Compound & Symmetry & Theory & Remark & Result & observed \\
\hline
MnAuF$_6$ & I4/mmm & DFT-r2SCAN & - & maximum on-site magnetic moment 2.60 Bohr magnetons; spontaneous magnetization 0.00 T; ferromagnetic stabilization energy relative to the lowest competing magnetic order -4.3 meV per magnetic atom & - \\
HfMnP & P-62m & DFT-PBEsol & - & maximum on-site magnetic moment 1.03 Bohr magnetons; spontaneous magnetization 0.06 T; unsigned degree of spin polarisation at E$_F$ 0.0 %; ferromagnetic stabilization energy relative to the lowest competing magnetic order -31 meV per magnetic atom & HfMnP (orthorhombic TiNiSi-type, Pnma): saturation moment per atom = 0.6667 μB (2 K, magnetometry) \\
Ni$_3$HfB$_2$O$_8$ & P2$_1$/c & r2SCAN+U & - & maximum on-site magnetic moment 1.70 Bohr magnetons; spontaneous magnetization 0.00 T; ferromagnetic stabilization energy relative to the lowest competing magnetic order -5 meV per magnetic atom & - \\
Mn4Si & Cmcm & DFT-r2SCAN & - & maximum on-site magnetic moment 3.33 Bohr magnetons; spontaneous magnetization 0.00 T; unsigned degree of spin polarisation at E$_F$ 0.0 %; ferromagnetic stabilization energy relative to the lowest competing magnetic order -183 meV per magnetic atom & - \\
KMoCl4 & Cmc21 & r2SCAN+U+rVV10 & - & maximum on-site magnetic moment 2.06 Bohr magnetons; spontaneous magnetization 0.00 T; ferromagnetic stabilization energy relative to the lowest competing magnetic order -12.7 meV per magnetic atom & - \\
CsMnFeAs$_2$ & Cccm & DFT-r2SCAN & - & maximum on-site magnetic moment 3.90 Bohr magnetons; spontaneous magnetization 0.00 T; ferromagnetic stabilization energy relative to the lowest competing magnetic order -410.5 meV per magnetic atom & - \\
KOsCl$_6$ & F$\bar{4}$3m & r2SCAN+rVV10 & - & maximum on-site magnetic moment 1.63 Bohr magnetons; spontaneous magnetization 0.00 T; ferromagnetic stabilization energy relative to the lowest competing magnetic order -28 meV per magnetic atom & - \\
Be$_4$NpN$_4$ & I4/m & DFT-r2SCAN & - & maximum on-site magnetic moment 2.68 Bohr magnetons; spontaneous magnetization 0.46 T; unsigned degree of spin polarisation at E$_F$ 100 %; ferromagnetic stabilization energy relative to the lowest competing magnetic order 1 meV per magnetic atom & - \\
Sr$_2$CoSi$_2$O$_7$ & C2/c & r2SCAN+U & - & maximum on-site magnetic moment 2.50 Bohr magnetons; spontaneous magnetization 0.00 T; ferromagnetic stabilization energy relative to the lowest competing magnetic order -3 meV per magnetic atom & Sr2CoSi2O7 (P-421m): ordered moment = 2.86 μB (single crystal, for Co, 2.3 K, single-crystal neutron diffraction), saturation moment per atom = 0.2917 μB (single crystal, in a saturating field, 2 K, high-field magnetization up to 32 T) \\
Sm$_2$MnTiO$_6$ & P2$_1$/c & DFT-HSE06 & 4f moments left out & maximum on-site magnetic moment 4.19 Bohr magnetons; spontaneous magnetization 0.00 T & - \\
CrV2O6 & P42/mnm & DFT-r2SCAN & - & maximum on-site magnetic moment 2.24 Bohr magnetons; spontaneous magnetization 0.53 T; unsigned degree of spin polarisation at E$_F$ 100 %; ferromagnetic stabilization energy relative to the lowest competing magnetic order 27 meV per magnetic atom & - \\
MnK$_2$H$_6$ & Fm$\bar{3}$m & DFT-PBE & - & maximum on-site magnetic moment 2.31 Bohr magnetons; spontaneous magnetization 0.00 T; ferromagnetic stabilization energy relative to the lowest competing magnetic order -1 meV per magnetic atom & - \\
ferric oxide & P$\bar{1}$ & r2SCAN+U & - & maximum on-site magnetic moment 3.96 Bohr magnetons; spontaneous magnetization 0.00 T; ferromagnetic stabilization energy relative to the lowest competing magnetic order -175 meV per magnetic atom & Fe2O3 (α, corundum, R-3c): ordered moment = 5 μB (for Fe); Fe2O3 (γ, Fd-3m): saturation magnetisation = 0.5 T (powder, single-domain recording particles) \\
EuRhGe & I4$_1$md & DFT-r2SCAN & - & maximum on-site magnetic moment 6.72 Bohr magnetons; spontaneous magnetization 0.00 T; unsigned degree of spin polarisation at E$_F$ 0.0 %; ferromagnetic stabilization energy relative to the lowest competing magnetic order -12.6 meV per magnetic atom & - \\
MnCrO2(OH)2 & Pc & r2SCAN+U & - & maximum on-site magnetic moment 3.40 Bohr magnetons; spontaneous magnetization 0.00 T; ferromagnetic stabilization energy relative to the lowest competing magnetic order -10 meV per magnetic atom & - \\
vanadium sesquioxide & P$\bar{1}$ & r2SCAN+U & - & maximum on-site magnetic moment 1.81 Bohr magnetons; spontaneous magnetization 0.00 T; ferromagnetic stabilization energy relative to the lowest competing magnetic order -62.8 meV per magnetic atom & V2O3 (monoclinic, C2/c): ordered moment = 1.25 μB (for V, antiferromagnetic phase) \\
CuFeF$_5$ & P2/m & DFT-PBE & - & maximum on-site magnetic moment 3.78 Bohr magnetons; spontaneous magnetization 0.43 T; ferromagnetic stabilization energy relative to the lowest competing magnetic order 27 meV per magnetic atom & - \\
Mn3O2(PO4)2 & P-1 & r2SCAN+U & the magnetic order is undecided & maximum on-site magnetic moment 3.34 Bohr magnetons; spontaneous magnetization 0.00 T; ferromagnetic stabilization energy relative to the lowest competing magnetic order -19.7 meV per magnetic atom & - \\
CsNp$_2$O$_7$ & P4/nmm & DFT-r2SCAN & the magnetic order is undecided & maximum on-site magnetic moment 0.88 Bohr magnetons; spontaneous magnetization 0.06 T & - \\
Y$_3$Mg$_2$Sn$_3$ & P6$_3$/mcm & DFT-r2SCAN & - & maximum on-site magnetic moment 0.09 Bohr magnetons; spontaneous magnetization 0.05 T; unsigned degree of spin polarisation at E$_F$ 1 % & - \\
MnNiSi & P$\bar{6}$2m & DFT-PBE & - & maximum on-site magnetic moment 2.84 Bohr magnetons; spontaneous magnetization 0.95 T; unsigned degree of spin polarisation at E$_F$ 38 %; ferromagnetic stabilization energy relative to the lowest competing magnetic order 57 meV per magnetic atom & MnNiSi (Pnma): net moment = 0.873 μB/atom \\
Sc$_2$PtAl$_3$ & P6$_3$/mmc & DFT-r2SCAN & - & maximum on-site magnetic moment 0.31 Bohr magnetons; spontaneous magnetization 0.12 T; unsigned degree of spin polarisation at E$_F$ 57 %; ferromagnetic stabilization energy relative to the lowest competing magnetic order 8 meV per magnetic atom & - \\
CuMn$_2$Cr$_2$O$_8$ & C2/m & DFT-r2SCAN & - & maximum on-site magnetic moment 2.55 Bohr magnetons; spontaneous magnetization 0.00 T; ferromagnetic stabilization energy relative to the lowest competing magnetic order -19 meV per magnetic atom & - \\
ScCoGe & Pnma & DFT-r2SCAN & - & maximum on-site magnetic moment 0.14 Bohr magnetons; unsigned degree of spin polarisation at E$_F$ 26 % & - \\
Cs$_2$NiPdF$_6$ & R3m & r2SCAN+U & - & maximum on-site magnetic moment 1.74 Bohr magnetons; spontaneous magnetization 0.14 T & - \\
RbVWBr6 & P3m1 & r2SCAN+U+rVV10 & - & maximum on-site magnetic moment 2.51 Bohr magnetons; spontaneous magnetization 0.00 T; ferromagnetic stabilization energy relative to the lowest competing magnetic order -144 meV per magnetic atom & - \\
CrIr2Zn & P63/mmc & DFT-r2SCAN & - & maximum on-site magnetic moment 2.31 Bohr magnetons; spontaneous magnetization 0.00 T; unsigned degree of spin polarisation at E$_F$ 0.0 %; ferromagnetic stabilization energy relative to the lowest competing magnetic order -153 meV per magnetic atom & - \\
RbMn$_3$O$_6$ & Cmcm & r2SCAN+rVV10 & - & maximum on-site magnetic moment 3.16 Bohr magnetons; spontaneous magnetization 0.00 T; ferromagnetic stabilization energy relative to the lowest competing magnetic order -46 meV per magnetic atom & - \\
CrTiO$_4$ & Cmmm & r2SCAN+rVV10 & - & maximum on-site magnetic moment 1.81 Bohr magnetons & - \\
CaCu5-type YCo$_5$ & - & DFT-PBE & - & maximum on-site magnetic moment 1.59 Bohr magnetons; spontaneous magnetization 1.00 T; unsigned degree of spin polarisation at E$_F$ 80 %; ferromagnetic stabilization energy relative to the lowest competing magnetic order 69 meV per magnetic atom & ordered moment = 1.72 μB (CaCu5 type, for Co, 3g site, neutron diffraction), saturation magnetisation = 1.06 T (CaCu5 type, 298 K, spontaneous polarisation Js) \\
Ac$_2$MnTcO$_6$ & Fm$\bar{3}$m & r2SCAN+U & - & maximum on-site magnetic moment 4.06 Bohr magnetons; spontaneous magnetization 0.17 T; ferromagnetic stabilization energy relative to the lowest competing magnetic order -62 meV per magnetic atom & - \\
Rb$_2$VBr$_4$F$_2$ & I4/mmm & r2SCAN+U+rVV10 & - & maximum on-site magnetic moment 0.74 Bohr magnetons; spontaneous magnetization 0.00 T; ferromagnetic stabilization energy relative to the lowest competing magnetic order -1 meV per magnetic atom & - \\